Simulation summary

Crystal	Space group	Case	Functional	Remark	Result	measured
Ni3Ru7	Amm2, orthorhombic	-0.8% biaxial strain in the (100) plane	PET-OMat-S (machine-learned potential)	-	atomic volume 13 A^3/atom	-
NiBe12	I4/mmm, tetragonal	-	DFT (PBEsol)	doubtful: the average over energy may be far from the value at the Fermi level itself, and can even change the other way	density of states within about 0.4 eV of the Fermi energy 0.178 states/eV per atom	-
TiMoSe2Te2	Pm	at 1.5 GPa	PBE+D3(BJ)	-	atomic volume 22 A^3/atom	-
Al2CS	R-3m	+1% uniaxial strain along [1-100]	DFT (PBE)	-	atomic volume 12 A^3/atom	-
Co5Rh2Ru2Ta3	Pmm2, orthorhombic	-	MACE-MPA-0 (machine-learned potential)	-	K0 261 GPa	-
CuPt-ordered Ga2AsSb	-	-0.5% uniaxial strain along [0001]	DFT (PBE)	-	density of states within about 0.2 eV of the Fermi energy 0.028 states/eV per atom; energy difference ΔE with respect to the unstrained lattice 0.216 meV per atom; uniaxial stress σ (positive in tension) -0.500 GPa	-
tantalum diselenide	-	atomically thin sheet, on the lattice of TaS2	DFT (PBE)	-	lowest zone-center optical phonon frequency (negative if imaginary) 139.8 1/cm	-
W3V	Cmmm, orthorhombic	-0.5% biaxial strain in the (001) plane	DFT (r2SCAN)	-	density of states within about 0.2 eV of the Fermi energy 0.445 states/eV per atom	-
orthorhombic CaHfO3	Pnma	+1% biaxial strain in the (100) plane	DFT (PBE)	-	me* 0.81 m₀	-
ZnCdCaSb2	P3m1, trigonal	-2% biaxial strain in the (0001) plane	DFT-LDA	doubtful: the gap is so narrow that the bands may be crossed or inverted	computed bandgap energy 0.1 eV	-
wurtzite indium arsenide	P6_3mc, hexagonal	-	DFT-LDA	without LO-TO splitting	maximum zone-center phonon frequency (no LO-TO splitting) 220 1/cm	InAs (P63mc): highest zone-centre phonon 217.2 cm⁻¹ (nanostructure, 78 K, Raman scattering)
PbSi4C4Sn	P3m1, trigonal	-	DFT-LDA	-	atomic volume 14 A^3/atom	-
MoTiSe4	P-6m2, hexagonal	-1.5% uniaxial strain along [0001]	GFN1-xTB (tight binding)	doubtful: it relaxed to a cell whose proportions differ from the given one's by over 8%	atomic volume 20 A^3/atom	-
Pb3Ag	I4/mmm, tetragonal	-0.75% biaxial strain in the (100) plane	PET-OMat-S (machine-learned potential)	-	atomic volume 28 A^3/atom	-
Al4AsSb3	R3m, rhombohedral	-	PET-OMat-S+D3(BJ) (machine-learned potential)	-	atomic volume 27 A^3/atom	-
indium antimonide	P4/mmm, tetragonal	-	PET-MAD-S 1.6 (machine-learned potential)	without LO-TO splitting	maximum zone-center phonon frequency (no LO-TO splitting) 123 1/cm	InSb (F-43m): highest zone-centre phonon 184.8 cm⁻¹
LiCdPO4	I-4	-1.6% biaxial strain in the (110) plane	DFT (PBE)	-	lowest zone-center optical phonon frequency (negative if imaginary) 128.8 1/cm; mean high-frequency relative permittivity 2.791; directionally averaged long-wavelength refractive index 1.671	-
vacancy-ordered double perovskite Rb2SnBr6	Fm-3m	-2.25% biaxial strain in the (001) plane, other dimensions held	DFT (r2SCAN)	doubtful	directional harmonic mean hole mass ⟨1/mh*⟩⁻¹ 1.052 m₀	-
lonsdaleite (carbon)	-	+1.6% biaxial strain in the (0001) plane	non-SCC DFTB (tight binding)	-	atomic volume 6 A^3/atom	unstrained C (P63/mmc): volume 5.56 Å³/atom (diffraction)
Zn2CdMg3Te6	P3m1, trigonal	-	DFT (PBE)	-	lowest zone-center optical phonon frequency (negative if imaginary) 19.86 1/cm	-
CaSrTi2O6	P4/mmm	-	DFT (PBEsol)	-	ρ 4.561 g/cm3; avg. NN distance rNN 2.096 angstrom; a-axis lattice constant 5.480 angstrom; cell length c 3.873 angstrom; mean Ca-site bond distance (CN = 12) 2.731 angstrom	-
NiK2Cl4	P4/mmm, tetragonal	-	hybrid DFT (HSE06)	-	computed Eg (direct) 3.487 eV	-
WC-type tantalum nitride	-	-1% biaxial strain in the (0001) plane	LAK	-	atomic volume 11 A^3/atom	unstrained TaN (P-6m2): volume 10.78 Å³/atom (diffraction)
LaLuSc2O6	P-3m1	+1% biaxial strain in the (0001) plane, other dimensions held	DFT (r2SCAN)	-	me* 0.96 m₀	-